Calculated properties

r2SCAN predicts that BaAuGaO4 (Pnna) has an E_f of -1.72 eV per atom.

r2SCAN gives AgAsSe2 (R-3m) an E_f of -0.08 eV per atom. In experiments on AgAsSe2 (phase not stated), the formation enthalpy is -54.4 kJ/mol (298 K, EMF).

r2SCAN predicts that WCuSi (Pnma) has an E_f of 0.00 eV per atom.

HSE06 predicts that OsSb2O6 (C2/c) has an E_f of -1.15 eV per atom.

r2SCAN gives W6Ge (Pmmm) an E_f of 0.18 eV per atom.

r2SCAN gives Sr2MgMn2P2O2 (I4/mmm) an E_f of -1.89 eV per atom.

r2SCAN predicts that ZnIn2SiN4 (P-42m) has an E_f of -0.41 eV per atom.

HSE06+D3 gives Rh2Te6O15 (R-3) an E_f of -0.89 eV per atom.

r2SCAN gives Ti12Mn12C5 (F-43m) an E_f of -0.37 eV per atom.

r2SCAN+U predicts that MnCrOF2 (P2/m) has an E_f of -2.46 eV per atom.

HSE06+D3 predicts that Cu5Se3 (Pmmn) has an E_f of -0.16 eV per atom.

r2SCAN gives PtGaSi2 (P-3m1) an E_f of -0.40 eV per atom.

r2SCAN predicts that Cr2Mn4GeSiC2 (Amm2) has an E_f of -0.11 eV per atom.

r2SCAN predicts that Be7BP3 (R3m) has an E_f of -0.18 eV per atom.

r2SCAN+rVV10 gives ordered Mg0.5Zn0.5S (P2_1/c) an E_f of -1.23 eV per atom.

r2SCAN predicts that AlZr3N5 (Cmcm) has an E_f of -1.65 eV per atom.

r2SCAN predicts that NiSi9 (R-3m) has an E_f of -0.08 eV per atom.

r2SCAN gives YGa3Ge (R3m) (nonmagnetic calculation) an E_f of -0.36 eV per atom.

r2SCAN+U predicts that Co2GeO5 (C2/c) has an E_f of -1.38 eV per atom.

r2SCAN gives Ba2NiGe2P5 (P2_1/c) an E_f of -0.66 eV per atom.

PBEsol gives Ta5AuC4 (P6_3/mmc) an E_f of -0.60 eV per atom.

r2SCAN predicts that Al6C3N2 (R-3m) has an E_f of -0.68 eV per atom.

r2SCAN+rVV10 gives Te10S2O11 (Pmn21) (no spin) an E_f of -0.81 eV per atom.

r2SCAN predicts that ErMnSi (Pnma) has an E_f of -0.68 eV per atom.

r2SCAN+U gives Sr3NiO5 (P4/mmm) an E_f of -2.33 eV per atom.

r2SCAN gives Ru35BeO2 (P3m1) an E_f of -0.17 eV per atom.

r2SCAN+U gives Na5Co4O9 (C2/m) an E_f of -1.48 eV per atom.

r2SCAN gives BaZnW2Te6 (P-1) an E_f of -0.54 eV per atom.

r2SCAN+U+rVV10 predicts that PbFeO(BO3) (Pnma) has an E_f of -1.98 eV per atom.

r2SCAN gives Ta4O5 (P4_2/nmc) an E_f of -2.43 eV per atom.

r2SCAN+rVV10 gives Sn2IrO6 (P2_1/c) an E_f of -1.59 eV per atom.

r2SCAN+U gives LiMnO2 (C2/c) an E_f of -2.14 eV per atom. In the lab, LiMnO2 (Pmmn) shows a formation enthalpy of -839.4 kJ/mol (powder, 300 K).